crystal, space group, system, measured, theory, result
SnGeO4, Cmmm, -, -, DFT-HSE06, computed band-gap energy 2.42 eV
AlB2-type LuB2, P6/mmm, -, volume 11.26 Å³/atom (diffraction), PET-MAD-S 1.6 (machine-learned potential), average volume per atom 11.0 A^3/atom
AgBiPCl, Pmn2_1, -, -, DFT-PBEsol, computed min. direct gap 0.720 eV
Al4Te2SeS, P3m1, "+2% strain along the [1-100] axis, no transverse cell relaxation", -, GLLB-SC, hole eff. mass (directional harmonic avg.) 0.403 m_0
HfZr3S8, P1, -0.8% uniaxial strain along [100], -, DFT-PBE, average electron effective mass 0.64 m_0
CaCdSn, P-62m, -, -, DFT-PBEsol, average volume per atom 25.7 A^3/atom
InGaSe2, I222, -, -, vdW-DF, E_f -0.56 eV atom⁻¹
Si2TeS3, C2, -, -, MACE-MPA-0 (machine-learned potential), E_f -0.46 eV atom⁻¹